Computed values

B3LYP run on Mg2CdHg2Se5 (I-4m2) finished: calculated min. direct gap = 1.709 eV
PW91 run on CoCl2 (cobaltous chloride), isolated sheet, uniaxial strain of -0.75% parallel to the shortest primitive vector finished: ionization energy = 6.3 eV
PBE+U run on Sr3PtCrO6 (C2/c) finished: magnetic moment per atom = 0.0 μB per atom
MACE-MPA-0 (machine-learned potential) run on Sc2Ge2O7 (Fd-3m), +0.8% biaxial strain in the (111) plane finished: mean atomic volume = 11 A^3/atom
DFT-LDA run on Y2Ti2O5S2 (yttrium titanium oxysulfide) (I4/mmm) finished: mean atomic volume = 14 A^3/atom
DFT (PBE) run on CuGaW2O8 (P2), -3% [100] uniaxial strain finished: longest center-to-vertex distance in the O coordination polyhedron = 2.229 Å, ⟨ε_⊥⟩ = 0.909 %
PET-OMat-S (machine-learned potential) run on Ga3N2As (P3m1) finished: mean atomic volume = 15 A^3/atom
DFT (PBE) run on MoSb (Pm-3m) finished: density = 9.857 g/cm³, average distance from each atom to its closest neighbor = 2.877 Å, cell parameter a = 3.322 Å, average distance from the Sb site to its 8 nearest neighbors = 2.877 Å
DFT (PBEsol) run on Hf3Ge3N8 (R-3m) finished: mean atomic volume = 12 A^3/atom
GFN1-xTB (tight binding) run on ordered Ga0.5Al0.5P0.375As0.625 (Pm), -1.6% [010] uniaxial strain finished: elastic strain energy = 1.699 meV atom⁻¹, uniaxial normal stress (compression negative) = -1.546 GPa
PET-OMat-S (machine-learned potential) run on TiMo2NbO8 (C2/m) (remark: not the ground state; without LO-TO splitting) finished: highest-frequency Γ mode without LO–TO splitting = 744 cm⁻¹
PET-MAD-S 1.6 (machine-learned potential) run on RhPt (R-3m), (0001) biaxial strain, ε = +1.6% finished: minimum optical phonon frequency ω_min at the Γ point (imaginary modes negative) = 133.2 cm⁻¹
DFT (PBEsol) run on Ti4CN3 (R-3m), (0001) biaxial strain, ε_∥ = +3%, ε_⊥ = 0 finished: average distance from each atom to its closest neighbor = 2.150 Å, minimum distance from N to its nearest neighbors = 2.146 Å, longest center-to-vertex distance in the N coordination polyhedron = 2.179 Å
MACE-MPA-0 (machine-learned potential) run on ReSSe (R3m) (remark: doubtful: it includes the strain energy of another functional's geometry) finished: ΔH_f = -0.2 eV per atom
MACE-MPA-0 (machine-learned potential) run on BiVO3 (R3m) finished: bulk elastic modulus = 81 GPa [experimental value: BiVO3 (Pm-3m): bulk modulus 165 GPa (synchrotron powder XRD on decompression in a diamond anvil cell)]
DFT (r2SCAN) run on Sr2PtO2S2 (Imm2) (remark: doubtful) finished: mean density of states in a window of roughly ±0.2 eV centred on E_F = 0.080 states/eV per atom
DFT (PBEsol) run on YInGeSiO7 (P1) finished: calculated min. direct gap = 3.034 eV
DFT (PBEsol) run on ordered In0.5Ga0.5Sb0.5As0.5 (Pmm2) finished: bulk elastic modulus = 53 GPa
DFT (PBEsol) run on SnWO5 (I4mm) finished: ΔH_f = -1.8 eV per atom
PET-OMat-S (machine-learned potential) run on ordered Hf0.5Ti0.5N (P4/mmm), -1.6% [110] uniaxial strain (remark: without LO-TO splitting) finished: highest-frequency Γ mode without LO–TO splitting = 580 cm⁻¹
rSCAN run on ordered NiPtGe0.5Si1.5 (Pm) finished: mean density of states in a window of roughly ±0.2 eV centred on E_F = 0.238 states/eV per atom
DFT (r2SCAN) run on CaCO3 (Pnma), +0.8% biaxial strain in the (001) plane finished: longest center-to-vertex distance in the O coordination polyhedron = 1.296 Å, perpendicular strain ε_⊥ along the (001) normal = -1.245 %
optB88-vdW run on orthorhombic sodium chromate(VI) (remark: doubtful) finished: calculated min. direct gap = 2.715 eV
DFT (PBEsol) run on GaAlO3 (R-3) finished: ΔH_f = -2.5 eV per atom